[rSCAN] Nb2CO in R-3m, no. 166 (remark: doubtful: it includes the strain energy of another functional's geometry): heat of formation = -1.37 eV/atom
[DFT-PBEsol] HfMoSi in Pnma, no. 62: volume = 16.2 Å3/atom
[MACE-MPA-0+D3(BJ) (machine-learned potential)] NaLaZr2O6 in I-42m, no. 121: softest optical mode frequency at q = 0 (negative if unstable) = -133.5 1/cm
[DFT-PBEsol] GaAl2P2Sb in Imm2, no. 44 (remark: doubtful): static relative permittivity = 13.2
[DFT-PBE] ordered CdSe0.5Te0.5 in R3m, no. 160, -1.2% (0001) biaxial strain: out-of-plane strain normal to (0001) = 0.956 %
[DFT-HSE06] Hg6SeTe5 in Cmmm, no. 65, lattice fixed to that of Cd6SeTe5: theoretical band-gap energy = 0.00 eV
[DFT-PBEsol] CuAl7 in C2/m, no. 12, -3.6% (001) biaxial strain: volume = 14.9 Å3/atom
[DFT (LDA)] ordered Hf0.5Ti0.5N in P-6m2, no. 187 (remark: doubtful: it includes the strain energy of another functional's geometry): heat of formation = -2.06 eV/atom
[SevenNet-0 (machine-learned potential)] Cs2LiSbI6 in Fm-3m, no. 225, +1.5% equibiaxial strain in (001), other strain components zero (remark: without LO-TO splitting): ω_max(Γ) = 157 1/cm
[DFT-PBE] Pd4S5F3 in Imm2, at 6 GPa: ρ_calc = 5.541 g/cm³, average distance from each atom to its closest neighbor = 2.204 Å, minimum first-shell distance around S = 2.260 Å, longest S–X distance (X = first-shell neighbor) = 2.931 Å, ΔV/V = -19.67 %
[DFT (LDA)] IrRh2Sn in I4/mmm, no. 139, +3.6% uniaxial strain parallel to [001]: DOS within ~0.2 eV of EF = 1.221 states/eV per atom, avg. Fermi velocity vF = 2.180 10⁵ m/s
[DFT-PBE] FeCo2Pt in Pmmm: DOS within ~0.2 eV of EF = 0.974 states/eV per atom, avg. Fermi velocity vF = 2.988 10⁵ m/s, spin polarization near the Fermi level = -58.32 %, largest single-site spin moment (m_max) = 2.655 μ_B
[rigid-ion Morse (force field)] anatase-type zirconia, +1% (001) biaxial strain: volume = 14.4 Å3/atom; vs experiment: unstrained ZrO2 (P21/c): volume = 11.70 Å³/atom (diffraction)
[DFT-PBEsol] B2 AuLi: DOS within ~0.2 eV of EF = 0.246 states/eV per atom, avg. Fermi velocity vF = 11.09 10⁵ m/s
[DFT-PBE] Li2ScTaS4 in P2/m, no. 10, +1.5% uniaxial strain parallel to [010]: lattice parameter a = 6.112 Å, cell length b = 3.548 Å, c = 6.291 Å, ρ_calc = 4.480 g/cm³, average distance from each atom to its closest neighbor = 2.545 Å, minimum first-shell distance around Li = 2.564 Å
[DFT-PBEsol] MgP2SnS6, ultrathin sheet, under an in-plane biaxial strain of +1.6%: electron affinity = 3.97 eV